| Compound | Symmetry | System | Theory | Remark | Volume [Å³ per atom] | experimental value |
|---|---|---|---|---|---|---|
| TiMn$_2$S$_6$ | #12 | at 4 GPa | rev-vdW-DF2 | - | 16.5 | - |
| Ta$_6$CP$_5$ | #38 | - | optPBE-vdW | - | 17.2 | - |
| Co$_2$CuAl | #123 | - | DFT (r2SCAN) | doubtful: it relaxed to a cell whose proportions differ from the given one's by over 8% | 11.7 | - |
| Nb15Ga | Pm-3m | - | MACE-MPA-0 (machine-learned potential) | - | 18.0 | - |
| CaLa$_2$Ag$_6$ | #191 | - | DFT (r2SCAN) | - | 24.5 | - |
| V$_2$Ir | #139 | - | HSE12s | - | 13.1 | - |
| AgZnNbO$_4$ | #82 | -1.5% biaxial strain in the (001) plane | PET-OMat-S+D3(BJ) (machine-learned potential) | - | 16.5 | - |
| W$_6$Os$_7$ | #166 | - | PET-OMat-S (machine-learned potential) | - | 15.7 | - |
| elemental sulfur | #14 | -1.2% biaxial strain in the (100) plane | r²SCAN+D3(BJ) | - | 24.0 | unstrained S (P21/c): volume = 26.50 Å³/atom (diffraction) |
| C$_6$H$_2$Br$_2$N$_2$O | #19 | at 1 GPa | rVV10 | - | 13.0 | C6H2Br2N2O (P212121) at ambient pressure: volume = 13.87 Å³/atom (200 K, diffraction) |
| SbPOCl8 | Pnma | at 0.5 GPa | PET-OMat-S+D3(BJ) (machine-learned potential) | - | 25.4 | SbPOCl8 (Pnma) at ambient pressure: volume = 26.86 Å³/atom (diffraction) |
| Ag$_2$MgSiO$_4$ | #82 | at 4 GPa | hybrid DFT (HSE06) | - | 12.6 | - |
| ruthenia | #136 | +0.5% biaxial strain in the (110) plane | DFT (r2SCAN) | - | 10.5 | unstrained RuO2 (P42/mnm): volume = 10.45 Å³/atom (diffraction) |
| MoB | I41/amd | -1.5% uniaxial strain along [001] | DFT-PBEsol | - | 10.1 | unstrained MoB (I41/amd): volume = 10.23 Å³/atom (diffraction) |
| SnPtS$_2$Te$_2$ | #44 | -2% uniaxial strain along [010] | PET-OMAD-S (machine-learned potential) | - | 25.2 | - |
| MgAuSb | #216 | - | DFT (LDA) | - | 21.7 | - |
| UCo$_2$ | #227 | - | SevenNet-l3i5 (machine-learned potential) | - | 13.8 | volume = 14.16 Å³/atom (diffraction) |
| NbV$_2$Si | #40 | - | HISS+SOC | - | 13.9 | - |
| Sc4FePd2Zn | R-3m | - | DFT-PBEsol | - | 16.8 | - |
| HfFe4Pt | F-43m | spins parallel | DFT (r2SCAN) | doubtful | 13.5 | - |
| C8H24Ga2N2 | P21/c | - | r²SCAN+D3(BJ) | - | 8.8 | - |
| Sc$_4$Sb$_2$GeP | #164 | - | DFT-PBEsol | - | 21.7 | - |
| Cs2AgSiBr5Cl | I4mm | - | hybrid DFT (HSE06) | doubtful: this method may have relaxed the cell to another structure than the given one | 32.3 | - |
| HgZn$_3$S$_4$ | #156 | +2% biaxial strain in the (0001) plane | CHGNet 0.3.0 (machine-learned potential) | - | 22.3 | - |
| Ca$_2$Al$_3$Ga$_5$ | #3 | - | DFT (r2SCAN) | - | 20.3 | - |
| Ti$_2$Au$_2$C | #166 | - | vdW-DF3-opt2 | - | 14.6 | - |
| Mg2PbHg4Se7 | R3m | - | SG4 | - | 29.3 | - |
| Pb$_2$TcO$_4$ | #139 | - | DFT (r2SCAN) | - | 14.1 | - |
| SrCaPt$_2$Al$_6$ | #38 | - | PET-OMat-S (machine-learned potential) | - | 20.5 | - |
| CuAu-ordered copper indium disulfide | #115 | -1.6% biaxial strain in the (001) plane | DFT-PBEsol | - | 20.6 | unstrained CuInS2 (I-42d): volume = 21.22 Å³/atom (diffraction) |
| C$_{20}$H$_{12}$N$_4$S$_4$ | #15 | at 1 GPa | rVV10 | - | 10.3 | C20H12N4S4 (C2/c) at ambient pressure: volume = 11.37 Å³/atom (293 K, diffraction) |
| Hf$_3$NbO$_8$ | #65 | +3% uniaxial strain along [010] | PET-MAD-S 1.6 (machine-learned potential) | - | 10.9 | - |